{"compound": "RuPb2TaO6", "space_group": "Fm-3m", "system": "-3% biaxial strain in the (111) plane", "method": "PET-OMat-S (machine-learned potential)", "V/N [Å³/atom]": 13}
{"compound": "Hg2Cd2S3Se", "space_group": "P3m1", "method": "DFT (PBE)", "V/N [Å³/atom]": 27}
{"compound": "PbCdI4", "space_group": "R-3m", "method": "r²SCAN+rVV10", "V/N [Å³/atom]": 39}
{"compound": "PbGa2O4", "space_group": "Cc", "system": "-0.75% biaxial strain in the (001) plane", "expt.": "unstrained PbGa2O4 (P1): volume 15.07 Å³/atom (diffraction)", "method": "PET-OMat-S (machine-learned potential)", "V/N [Å³/atom]": 16}
{"compound": "LiZn", "space_group": "Pm-3m", "expt.": "LiZn (Fd-3m): volume 15.14 Å³/atom (diffraction)", "method": "DFT (PBE)", "V/N [Å³/atom]": 15}
{"compound": "ThPt", "space_group": "Cmcm", "method": "DFT (PBEsol)", "V/N [Å³/atom]": 24}
{"compound": "InB4Sb5", "space_group": "Cm", "method": "DFT (PBEsol)", "V/N [Å³/atom]": 20}
{"compound": "W3MoSe4Te4", "space_group": "Pmm2", "system": "-1.5% biaxial strain in the (010) plane", "method": "PET-OMat-S+D3(BJ) (machine-learned potential)", "V/N [Å³/atom]": 22}
{"compound": "C15 CaPd2", "space_group": "Fd-3m", "system": "at 1.5 GPa", "method": "AM05", "V/N [Å³/atom]": 18}
{"compound": "HfTaSi4", "space_group": "F222", "method": "DFT (PBE)", "V/N [Å³/atom]": 15}
{"compound": "BP", "space_group": "P-6m2", "expt.": "BP (F-43m): volume 11.77 Å³/atom (diffraction)", "method": "DFT (PBEsol)", "V/N [Å³/atom]": 10}
{"compound": "Cu3TaSe4", "space_group": "P-43m", "method": "DFT (PBEsol)", "V/N [Å³/atom]": 22}
{"compound": "cubic BaSnO3", "space_group": "Pm-3m", "system": "-0.5% uniaxial strain along [001]", "expt.": "unstrained BaSnO3 (Pm-3m): volume 13.87 Å³/atom (diffraction)", "method": "PET-OMat-S (machine-learned potential)", "V/N [Å³/atom]": 15}
{"compound": "β-LiPb", "space_group": "Pm-3m", "expt.": "volume 21.84 Å³/atom (diffraction)", "method": "DFT (PBE)", "V/N [Å³/atom]": 23}
{"compound": "AlCu", "space_group": "R-3m", "system": "+1% biaxial strain in the (10-10) plane", "expt.": "unstrained AlCu (C2/m): volume 14.03 Å³/atom (diffraction)", "method": "EAM (force field)", "V/N [Å³/atom]": 14}
{"compound": "EuNi3In6", "space_group": "Pmmn", "method": "PBE+U", "V/N [Å³/atom]": 21}
{"compound": "In2AlGaAs4", "space_group": "Pm", "system": "+1.5% biaxial strain in the (010) plane", "method": "DFT (PBE)", "V/N [Å³/atom]": 27}
{"compound": "TaWB2", "space_group": "R-3m", "method": "MACE-MPA-0 (machine-learned potential)", "V/N [Å³/atom]": 12}
{"compound": "Pb2HfSnO6", "space_group": "P4/mmm", "method": "RPBE", "V/N [Å³/atom]": 15}
{"compound": "Ba2ZrSnO6", "space_group": "P4/mmm", "system": "+2.4% biaxial strain in the (110) plane", "method": "rigid-ion Morse (force field)", "V/N [Å³/atom]": 15}
{"compound": "NiZnSn2", "space_group": "P-3m1", "method": "DFT (PBEsol)", "V/N [Å³/atom]": 19}
{"compound": "B2 CoFe", "expt.": "volume 11.66 Å³/atom (diffraction)", "method": "DFT (PBEsol)", "V/N [Å³/atom]": 11}
{"compound": "bcc Au", "expt.": "Au (Fm-3m): volume 16.88 Å³/atom (293 K, diffraction)", "method": "r²SCAN+rVV10", "V/N [Å³/atom]": 17}
{"compound": "CrMnO4", "space_group": "P2_1/m", "system": "+1.6% uniaxial strain along [001]", "expt.": "unstrained CrMnO4 (Cmcm): volume 12.84 Å³/atom (298 K, diffraction)", "method": "MACE-MPA-0 (machine-learned potential)", "V/N [Å³/atom]": 11}